We ran GFN1-xTB (tight binding) on ordered Si0.5Sn0.5 (R3m, No. 160) and found that its cell volume per atom is 27.5 Å^3/atom.

When wurtz-stannite MgCu2SiS4 is calculated with SCAN+rVV10, the cell volume per atom is 18.3 Å^3/atom. In experiments on it, the volume is 18.83 Å³/atom (293 K, diffraction).

When ordered CdS0.8Se0.2 (R3m, No. 160) is calculated with PBEsol+D3(BJ), the cell volume per atom is 25.0 Å^3/atom.

When Al2O3 (P63/mmc, No. 194) is calculated with DFT-PBEsol, the cell volume per atom is 9.1 Å^3/atom. Measurements on Al2O3 (R-3c) find a volume of 8.47 Å³/atom (diffraction).